DFT results

formula & symmetry & system & experimental value & functional & remark & result \\
\hline
Mo3 S16 Te6 W8 & #150 & - & - & HSE06+D3 & - & net moment 0.00 μB/atom \\
Be1 O4 W1 & #82 & (301) surface plane & - & r2SCAN+rVV10 & - & surface energy 0.57 J/m2 \\
As3 Ge2 Rb1 Sn1 & #62 & temperature: 300, bands: hse06, carriers: holes, doping: 19 & - & perturbation theory (r2SCAN) & - & electronic permittivity, as AMSET was given it 9.1 \\
Cs2 Te3 Ti1 & #63 & - & - & r2SCAN+rVV10 & - & energy of formation -1.15 eV/atom \\
Bi1 Ga1 Se2 & #166 & - & - & G0W0 from r2SCAN & - & lifetime of electrons at 2 eV by G0W0 11.7 fs; inelastic mean free path of electrons at 2 eV by G0W0 7.7 nm; inelastic mean free path of electrons at 5 eV by G0W0 2.9 nm; lifetime of holes at 2 eV by G0W0 10.8 fs; inelastic mean free path of holes at 2 eV by G0W0 7.4 nm \\
Be15 Li1 Pd2 & #156 & - & - & r2SCAN meta-GGA & - & resistivity at 300 K of a square wire 8 nm wide in r2SCAN, with any correction for spin-orbit coupling 46.0 μΩ cm; Drude lifetime of the electrons at 300 K in r2SCAN, with any correction for spin-orbit coupling 16.7 fs; phonon-limited resistivity at 77 K by Ziman's formula in r2SCAN, with any correction for spin-orbit coupling 1.09 μΩ cm; plasma energy in r2SCAN, with any correction for spin-orbit coupling 3.26 eV; rise of the phonon-limited resistivity with temperature at 300 K 0.511 % per K; ratio of the highest to the lowest resistivity by direction in r2SCAN, with any correction for spin-orbit coupling 2.27 \\
Nd1 Rh1 Se3 & #11 & - & - & r2SCAN meta-GGA & - & density 7.12 g/cm³; energy above competing phases 117 meV/atom \\
ordered Mg₀.₅Cd₀.₅Sb₂ & #22 & temperature: 600, bands: hse06, carriers: holes, doping: 19 & - & AMSET without the carriers' screening of phonons (r2SCAN's bands fitted to HSE06's, with spin-orbit coupling) & - & rate at which polar phonons scatter holes in the pure crystal at 600 K 57.2 per ps; Seebeck coefficient with 10¹⁹ holes per cm³ at 600 K by AMSET 451 μV/K \\
Fe1 S2 Zn1 & #115 & - & - & r2SCAN meta-GGA & - & largest atomic moment 3.21 μB; magnetisation 0.00 T; lead of parallel spins over the best other order -176 meV per magnetic atom \\
S1 Te2 Zn3 & #9 & - & - & r2SCANh & - & energy of formation -0.72 eV/atom \\
Hf1 Os2 Sc1 & #225 & - & - & r2SCAN meta-GGA & - & phonon-limited resistivity at 300 K 5.6 μΩ cm \\
Cs4Al2O4(O2) & P-1 & - & - & r2SCAN meta-GGA & - & energy of formation -2.18 eV/atom \\
Bi1 Cu2 Na1 Pd1 Zn1 & #8 & - & - & r2SCAN meta-GGA & - & calculated band gap 0.00 eV \\
La1 S3 Tl3 & #11 & (100) surface plane & - & r2SCAN+rVV10 & - & surface energy 0.21 J/m2 \\
Li4IrGa2 & R-3m & - & - & r2SCAN meta-GGA & - & density 5.83 g/cm³; energy above competing phases 18 meV/atom; cohesive energy 3.11 eV/atom; states at Fermi level 0.35 per eV per atom \\
Cd1 F5 In1 O1 Zn1 & #14 & - & - & r2SCAN+rVV10 & - & volume 12.8 Å³/atom \\
Sn6SiO8 & P63mc & - & volume 18.77 Å³/atom (diffraction) & r2SCAN meta-GGA & - & volume 18.3 Å³/atom \\
Ge3 W1 Zr4 & #162 & (21̄1̄2) surface plane & - & r2SCAN meta-GGA & - & work function 3.76 eV \\
Dy2 O4 Sr1 & #62 & - & - & GW (G0W0 from r2SCAN) & 4f levels left out & calculated band gap 6.01 eV \\
Fe7 Te6 & #35 & - & - & r2SCAN meta-GGA & - & energy of formation -0.10 eV/atom \\
Ba3Sr2Ge2N6 & C2/c & - & - & Meep, on r2SCAN with the gap of HSE06 & - & wire-grid extinction ratio at 193 nm 40.6 dB; wire-grid transmittance at 193 nm 26 % \\
O6 Sn2 Zr1 & #136 & - & - & r2SCAN meta-GGA & - & volume 12.4 Å³/atom \\
Ag1 Sc1 Se2 & #164 & - & Ag1 Sc1 Se2 (orthorhombic, AgErSe2 type, P212121): density 5.33 g/cm³ (X-ray density) & r2SCAN meta-GGA & - & density 5.92 g/cm³; energy above competing phases 0 meV/atom; cohesive energy 4.27 eV/atom \\
SrCaZn2O4 & P21/c & - & - & r2SCAN meta-GGA & - & density 5.20 g/cm³; energy above competing phases 38 meV/atom; cohesive energy 4.61 eV/atom \\
Al1 N3 O1 Si2 & #11 & (001) surface plane & - & r2SCAN meta-GGA & - & ionization energy 6.18 eV \\
Al2 C1 Y6 & #225 & - & - & r2SCAN meta-GGA & - & shear modulus 45 GPa; Young's modulus 109 GPa \\
orthorhombic CuGeO3 & Pmma & - & volume 11.98 Å³/atom (diffraction) & r2SCAN+U+rVV10 & - & volume 11.6 Å³/atom \\
Be3 Ni1 Ta2 & #166 & (112̄3) surface plane & - & r2SCAN meta-GGA & - & surface energy 2.80 J/m2 \\
Be8 Li1 Lu1 Pt2 & #160 & - & - & r2SCAN meta-GGA & - & energy of formation -0.50 eV/atom \\
C4 Ti5 V1 & #12 & (001) surface plane & - & r2SCAN meta-GGA & - & work function 3.26 eV \\
Hf2 Nb2 Te1 & #129 & - & - & r2SCAN+rVV10 & - & volume 21.8 Å³/atom \\
O6 Sr3 W1 & #9 & - & - & r2SCANh & - & volume 14.2 Å³/atom \\